DFT results

[PBEsol] reidite (O4SiZr) [I41/a], (101) surface plane, 12.9 Å thick layer: mean distance to the nearest neighbour = 1.723 Å, distance between the film's outermost nuclei = 12.24 Å, shortest distance between two atoms = 1.607 Å
[PBEsol] N6P2SnTi [Imm2]: mean electron effective mass = 0.75 m_e
[MACE-MPA-0 (machine-learned potential)] Cr2MoSi [Ama2]: transverse speed of sound in a polycrystal = 3.974 km/s, elastic Debye temperature = 567.2 K
[SevenNet-l3i5 (machine-learned potential)] NiPdSi2 [Pmn21]: lowest optical phonon at the zone centre (negative if imaginary) = 77.75 cm⁻¹
[vdW-DF-C09] 4H-Ge(0001) surface [P63/mmc], slab thickness 6.6 Å, H-passivated (remark: doubtful: it includes the strain energy of another functional's geometry): surface energy relative to the bulk and H2 molecules = 0.325 J/m²
[PBEsol] CSi7 [R3m], (11-20) surface, 7.3 Å film: density of states within about 0.2 eV of the Fermi level = 0.242 states/eV per atom
[PBEsol+D3(BJ)] Br4Cd3F2 [I4/mmm]: formation energy = -1.28 eV/atom
[PBEsol] fcc Pt, neutral H_i, 27 atoms/cell: density of states within about 0.4 eV of the Fermi level = 1.397 states/eV per atom
[r²SCAN] GePt2SiTi2(11-20) surface [R3m], 6.2 Å thick layer: work function = 4.27 eV
[SCAN] rock-salt BrLi(001) surface [Fm-3m], 8.1 Å thick layer: ionization energy = 6.90 eV
[PBEsol] zinc-blende CSn(110) surface, slab thickness 5.3 Å, H-passivated: distance between the film's outermost nuclei other than H = 3.539 Å, shortest distance between two atoms other than H = 2.156 Å
[SevenNet-l3i5 (machine-learned potential)] Th2S3-type O3Ti2: volume = 9.2 Å³/atom; vs observed: O3Ti2 (R-3c): volume = 10.44 Å³/atom (diffraction)
[PBEsol] FeLiP [P4/nmm], As_P, on 1 of 8 sublattice sites (remark: doubtful: it includes the strain energy of another functional's geometry): substitution energy = 0.72 eV
[PBEsol] InAl2P3 [P3m1]: volume = 22.0 Å³/atom
[PBEsol] cubic ReO3 [Pm-3m], Cl substituting for O, 1 in 24 (remark: doubtful): substitution energy = 2.70 eV
[PBEsol] CLiNaO3 [C2/m]: highest zone-centre vibration of the computed cell = 1457 cm⁻¹
[MACE-MPA-0 (machine-learned potential)] MgSn2ZnO4 [P4/mmm]: formation energy = -1.26 eV/atom
[PBEsol] hexagonal Na3Sb, Sr_Na (11-fold site), on 1 of 18 sublattice sites: substitution energy = -0.04 eV
[HSE06] S2Si, isolated sheet: ionization energy = 7.36 eV
[SevenNet-0 (machine-learned potential)] B20 MnSi [P213], (001) surface, 9.0 Å film: surface energy = 1.80 J/m2
[PBEsol] wurtzite MgO, In_Mg, on 1 of 18 sublattice sites: calculated widest gap near the Fermi level = 2.760 eV, calculated gap between filled and empty levels = 0.000 eV; vs observed: undoped MgO (rock salt, Fm-3m): band gap = 7.83 eV
[PBEsol] Sc2AlGaSiO8 [Cm]: formation energy = -2.85 eV/atom
[MACE-MPA-0 (machine-learned potential)] WFeCo2P2 [Pmn21] (remark: without LO-TO splitting): highest zone-center phonon frequency = 417 cm-1
[PBE] delafossite CoO2Pd [R-3m], neutral Pd_Co, 28 atoms/cell (remark: doubtful: the average over energy may be far from the value at the Fermi level itself, and can even change the other way): density of states within about 0.4 eV of the Fermi level = 0.358 states/eV per atom